B2 IrAl (Pm3̄m) | DFT-LDA | mean atomic volume 13.1 Å³/atom
β-As₂Te₃ (R3̄m), (0001) biaxial strain, ε = +0.75% | r²SCAN+D3(BJ) | mean atomic volume 28.1 Å³/atom [expt.: unstrained As2Te3 (C2/m): volume 28.45 Å³/atom (diffraction)]
SrMnSn (P4/nmm), at 1.5 GPa | r²SCAN | mean atomic volume 27.2 Å³/atom [expt.: SrMnSn (P4/nmm) at ambient pressure: volume 27.89 Å³/atom (diffraction)]
Ba₂Cu₂ZnO₂S₂ (I4/mmm) | r²SCAN | mean atomic volume 17.3 Å³/atom
BaNa₂GeSSe₃ (Cm) | HSE | mean atomic volume 27.4 Å³/atom
YbPd2Pt (P4/mmm), +1.6% biaxial strain in the (001) plane | HSE | mean atomic volume 17.5 Å³/atom
TiNbNi₂Cu (Ama2) | GAM | mean atomic volume 14.2 Å³/atom
GeMn₂F₆ (P3̄1m) | HSE | mean atomic volume 14.0 Å³/atom
C₂₂H₁₈O₂ (P1̄), at 2 gigapascals | rVV10 | mean atomic volume 8.1 Å³/atom [expt.: C22H18O2 (P-1) at ambient pressure: volume 9.35 Å³/atom (100 K, diffraction)]
LaIrPd (Imma) | HSE | mean atomic volume 19.2 Å³/atom
C₁₇H₁₅NO₄ (P1), (001) biaxial strain, ε = -2% | rVV10 | mean atomic volume 9.2 Å³/atom [expt.: unstrained C17H15NO4 (P1): volume 10.02 Å³/atom (293 K, diffraction)]
ordered In₀.₆Al₀.₄Sb₀.₆As₀.₄ (Cm), (001) biaxial strain, ε = -2% | r²SCAN | mean atomic volume 29.1 Å³/atom
N-Nb₂O₅ (C2/m), (001) biaxial strain, ε = -1.2% | HSE | mean atomic volume 13.7 Å³/atom [expt.: unstrained Nb2O5 (C2/c): volume 11.91 Å³/atom (diffraction)]
ordered GaTe₀.₆₂₅Se₀.₃₇₅ (Pm), Pm-type order, 36% pairs of dissimilar atoms | rev-vdW-DF2 | mean atomic volume 28.7 Å³/atom
CdMnSi (P4/nmm) | MACE-MPA-0 (machine-learned potential) | mean atomic volume 16.1 Å³/atom
Ca₅Ga₄Ge (P4/mmm) | r²SCAN+rVV10 | mean atomic volume 23.8 Å³/atom
ordered AlAs₀.₂₅Sb₀.₇₅ (I4̄2m) | r²SCAN | mean atomic volume 27.7 Å³/atom
C₆H₅N₃OS (P2₁), at 2 gigapascals | PBEsol+D3(BJ) | mean atomic volume 8.9 Å³/atom [expt.: C6H5N3OS (P21) at ambient pressure: volume 10.86 Å³/atom (diffraction)]
LaPbBi₂ (P4/mmm) | PET-OMat-S (machine-learned potential) | mean atomic volume 31.5 Å³/atom
ZrPt₆Cu (P4/mmm), at 8 gigapascals | GGA-PBEsol | mean atomic volume 14.6 Å³/atom
Ba₂Pd₄AuP₃ (P4̄m2) | optPBE-vdW | mean atomic volume 20.7 Å³/atom
ZrSeTe (I212121) | vdW-DF3-opt1 (remark: doubtful: it relaxed to a cell whose proportions differ from the given one's by over 8%) | mean atomic volume 34.2 Å³/atom
AgAlS₂ (Pna2₁) | MACE-MPA-0 (machine-learned potential) | mean atomic volume 21.9 Å³/atom [expt.: AgAlS2 (P3m1): volume 18.14 Å³/atom (diffraction)]
NbCoNiAl (P4̄3m) | SevenNet-l3i5 (machine-learned potential) | mean atomic volume 13.3 Å³/atom